At the r2SCAN level, Pt₂SiSn (Pmmn, #59) shows a volume of 18.0 Å³ per atom.
According to r2SCAN, Al₂La₂NiY₄ (Immm, #71) has an energy of formation of -0.27 eV per atom.
At the HSE06 level, H₂NiO₂ (P3̄m1, #164) shows a calculated band gap of 4.55 eV. In experiments on it, the band gap is 3.5 eV (powder, UV-Vis diffuse reflectance edge).
At the PBE level, NbSiTa₂ (I4̄, #82) shows a volume of 17.1 Å³ per atom.
According to HSE06, Ba₃O₇Si₂ (R3m, #160) has a volume of 17.2 Å³ per atom.
At the r2SCAN level, GdHgPd₆ (Fm3̄m, #225) shows a density of 12.35 g/cm³, an energy above competing phases of 24 meV/atom, a cohesive energy of 4.12 eV/atom and a states at Fermi level of 0.52 per eV per atom.
At the r2SCANh level, CuDyOSe (P4/nmm, #129) shows an energy of formation of -2.27 eV per atom.
According to r2SCAN+D4, F₂Hg₄Se (Fmm2, #42) has a calculated band gap of 1.33 eV.
At the r2SCAN level, CrLiN₃Sr (P2₁, #4) shows a calculated least direct gap of 1.45 eV.
According to r2SCAN, GeLa (Cmcm, #63) has an energy of formation of -0.94 eV per atom.
According to r2SCAN+U, Cl₆CoTl₃ (R3̄, #148) has a volume of 27.4 Å³ per atom.
At the r2SCAN level, BaO₃Sb (C2/m, #12) shows an electronic permittivity by r2SCAN of 5.16.
According to r2SCAN+U, BaCsNiO₃ (P2₁/m, #11) has a largest atomic moment of 1.79 μB, a magnetisation of 0.00 T and a lead of parallel spins over the best other order of -216 meV per magnetic atom.
At the r2SCAN+rVV10 level, Cr₂O₅Ti (Cc, #9) shows a largest atomic moment of 2.35 μB, a magnetisation of 0.00 T and a lead of parallel spins over the best other order of -25 meV per magnetic atom.
At the G0W0@r2SCAN level, BrClO₂Y₂ (R3m, #160) shows a calculated excess of the least direct gap over the band gap by G0W0, before the exciton of 0.38 eV.
According to GW (G0W0@HSE06), CoAlH6 (R-3) (start: HSE06) has a calculated band gap of 3.26 eV.
At the r2SCAN level, LiRh₂Si (Fm3̄m, #225) shows an energy of formation of -0.88 eV per atom.
At the PET-MAD corrected by r2SCAN level, Mg2Cu2ZnSi (Cmcm) shows a heat of fusion per volume of the cold crystal of 1.93 kJ/cm³.
According to r2SCAN, SiF4 (I-43m) has an electronic permittivity by r2SCAN of 1.67.
At the r2SCANh level, LiAlS2 (P41212) shows an energy of formation of -1.48 eV per atom.
At the r2SCAN+rVV10 level, Br₄CsTl₃ (R3̄m, #166) shows a net moment of 0.00 μB per atom.
At the r2SCAN+U level, O₇P₂V (P2₁/c, #14) shows a density of 3.53 g/cm³ and an energy above competing phases of 32 meV/atom.
According to PBE, Lu2Mo3Si4 (P21/c) has a shear modulus of 102.1 GPa and a Young's modulus of 253 GPa.
According to r2SCAN+rVV10, As₂Te₃ (P2₁/c, #14) has a density of 5.73 g/cm³, an energy above competing phases of 23 meV/atom and a cohesive energy of 2.71 eV/atom. Measurements on it find a density of 6.1 g/cm³. Measurements on As2Te3 (C2/m) find a cohesive energy of 2.64 eV per atom (heats of formation).
At the PBE level, GeLiMgPd (F4̄3m, #216) shows an energy of formation of -0.53 eV per atom.
According to r2SCAN, MgNaP (P6₃/mmc, #194) has a net moment of 0.00 μB per atom.
According to r2SCAN, B₄Ir₅Mg (Cmmm, #65) has a density of 13.38 g/cm³, a cohesive energy of 6.44 eV/atom and a states at Fermi level of 0.15 per eV per atom.
According to r2SCAN+rVV10, ILa₅Pb₃ (P6₃/mcm, #193) has a net moment of 0.22 μB per atom.
At the r2SCAN+rVV10 level, ClNZn₂ (Pna2₁, #33) shows a volume of 16.4 Å³ per atom.
At the r2SCAN+rVV10 level, Be₃O₁₄P₂Pb₃Te (P321, #150) shows an energy of formation of -2.17 eV per atom.
According to r2SCAN+U, CrNa₂O₃ (C2/c, #15) has a density of 3.17 g/cm³.
At the r2SCAN+U level, Cl₆NaU₂ (P3̄, #147) (remark: the magnetic order is undecided) shows a net moment of 0.78 μB per atom.